First-principles data

Al₃Ga₅Se₆S₂ [P3m1], -1% biaxial strain in the (0001) plane
functional: PBE+D3(BJ)
volume: 23.5 Å³/atom

MgCu2-type SrAl2 [Fd-3m]
functional: DFT-PBE
longitudinal speed of sound in a polycrystal: 5.446 km/s
transverse speed of sound in a polycrystal: 3.369 km/s
elastic Debye temperature: 385.0 K

matlockite (PbFCl) [P4/nmm], -2% biaxial strain in the (100) plane
functional: DFT-PBEsol
volume: 19.5 Å³/atom
experiment: unstrained PbFCl (P4/nmm): volume 20.31 Å³/atom (diffraction)

rocksalt NaI, +2.4% biaxial strain in the (110) plane
functional: GW (G0W0@LDA)
calculated band gap: 5.49 eV
experiment: unstrained NaI (Fm-3m): band gap 5.8 eV

IrRh [P4/mmm], -2.25% biaxial strain in the (001) plane, other dimensions held
functional: PET-OMAD-S (machine-learned potential)
lowest optical phonon at the zone centre (negative if imaginary): 196.7 cm⁻¹

Cd₂BaP₂ [P3̄m1]
functional: CHGNet 0.3.0 (machine-learned potential)
elastic constant C44: 9.15 GPa
Poisson's ratio (Hill average): 0.366
longitudinal speed of sound in a polycrystal: 3.000 km/s
transverse speed of sound in a polycrystal: 1.381 km/s
elastic Debye temperature: 155.6 K

MnRh3B2C2 [P-6m2]
functional: DFT (LDA)
volume: 9.3 Å³/atom

Hg₃Cd₃S₄Se₂ [Cm]
functional: DFT-PBEsol
shortest distance from Se to its first shell of neighbours: 2.618 Å
longest distance from Se to its first shell of neighbours: 2.653 Å

ZrCr₂CN₂ [I4mm], -1.2% biaxial strain in the (001) plane
functional: WC
density of states within about 0.2 eV of the Fermi level: 0.572 states/eV per atom
spin polarisation near the Fermi level: 51.34 %
largest spin moment on one atom: 2.547 μB

Ni₂Co₂GeSi₃ [Pm]
functional: DFT (LDA)
density of states within about 0.2 eV of the Fermi level: 0.364 states/eV per atom

Sb2SSe2 [P3m1], at 3 GPa
functional: GW (G0W0@PBE)
remark: doubtful: the step to a band edge, which was taken from another method's bands, may not hold here
calculated band gap: 0.38 eV
experiment: Sb2SSe2 (alloy, Pnma): band gap 1.25 eV (nanostructure, optical absorption)

Hg₃S₂Se [P3̄m1]
functional: DFT-PBEsol
lowest optical phonon at the zone centre (negative if imaginary): -102.4 cm⁻¹

Ni₂CoSi₆ [I4/mmm], +2.25% shear strain between [001] and [100]
functional: GFN1-xTB (tight binding)
energy relative to the unstrained cell: 0.971 meV/atom
shear stress: 0.936 GPa

α-Sn [Fd-3m]
functional: DFT (LDA)
remark: without LO-TO splitting
top optical phonon: 188 cm-1
experiment: Sn (diamond cubic (alpha-Sn), Fd-3m): highest zone-centre phonon 198 cm⁻¹ (film, 300 K, Raman spectroscopy)

MoWS₄, atomically thin sheet, -0.5% biaxial strain in its plane
functional: DFT-r2SCAN
ionization energy: 6.00 eV

MoB2 [P63/mmc]
functional: DFT-PBE
volume: 9.2 Å³/atom
experiment: MoB2 (P6/mmm): volume 8.14 Å³/atom (diffraction)

gamma-Co₂SiO₄, +2.4% biaxial strain in the (110) plane
functional: PET-OMat-S (machine-learned potential)
volume: 10.1 Å³/atom
experiment: unstrained Co2SiO4 (Pnma): volume 10.51 Å³/atom (55 K, diffraction)

c-Si
functional: DFT-r2SCAN
energy relative to the R-3 structure: -198.3 meV/atom

γ-CuBr, -1% biaxial strain in the (111) plane
functional: HSEsol
calculated smallest direct gap: 2.017 eV
experiment: unstrained CuBr (sphalerite, F-43m): band gap 2.96 eV (298 K)

Zr₂SiAs [Pmn2₁]
functional: DFT-PBEsol
density: 6.633 g/cm³
mean distance to the nearest neighbour: 2.657 Å
lattice constant a: 3.983 Å
lattice constant b: 6.854 Å
lattice constant c: 5.236 Å
mean distance from the As site to its 9 nearest neighbours: 2.746 Å

hcp Al [P63/mmc]
functional: RPBE
density of states within about 0.2 eV of the Fermi level: 0.430 states/eV per atom
mean Fermi velocity: 14.68 10⁵ m/s

beta-GeBr₄, at 2 GPa
functional: r2SCAN+D3(BJ)
lattice constant a: 9.592 Å
lattice constant b: 6.440 Å
lattice constant c: 9.678 Å
density: 4.448 g/cm³
mean distance to the nearest neighbour: 2.273 Å
shortest distance from Br to its first shell of neighbours: 2.270 Å
experiment: GeBr4 (P21/c): a = 10.183, b = 6.779, c = 10.292 Å (single crystal, 93 K, single-crystal X-ray diffraction, on the paper's own axes)

Na2HgSn [F-43m]
functional: PET-OMAD-S (machine-learned potential)
volume: 23.4 Å³/atom

Ge₅SiN₈ [F4̄3m], +3% uniaxial strain along [111]
functional: DFT-PBEsol
lattice constant a: 8.216 Å
density: 6.032 g/cm³
mean distance to the nearest neighbour: 1.897 Å
shortest distance from N to its first shell of neighbours: 1.819 Å
longest distance from N to its first shell of neighbours: 2.028 Å
mean transverse strain: -0.359 %

WMoS2Te2 [P3m1], +1.5% biaxial strain in the (0001) plane
functional: PBE+D3(BJ)
volume: 20.9 Å³/atom

TiCuRbN₂ [P4̄m2], -3% uniaxial strain along [100]
functional: DFT-PBEsol
hole mass (harmonic mean over directions): 1.252 m_e
energy relative to the unstrained cell: 7.067 meV/atom
uniaxial stress, positive in tension: -4.481 GPa

Nb₃HfO₈ [C2/m]
functional: PET-OMat-S (machine-learned potential)
bulk modulus: 210 GPa

Ni₂Co₄W₆C [Fd3̄m]
functional: DFT-PBE
energy of formation: -0.06 eV/atom

AlB₃N₃P [Cm], -1.5% uniaxial strain along [001]
functional: PET-OMat-S (machine-learned potential)
volume: 8.6 Å³/atom

SnCo₃Ti₃Si₂ [P6̄2m]
functional: MACE-MPA-0 (machine-learned potential)
lowest optical phonon at the zone centre (negative if imaginary): 105.8 cm⁻¹

WSSe, sheet
functional: DFT-PBE
remark: doubtful
electron affinity: 3.79 eV

ZrSe [P6₃/mmc]
functional: DFT-r2SCAN
density of states within about 0.2 eV of the Fermi level: 0.310 states/eV per atom
mean Fermi velocity: 4.631 10⁵ m/s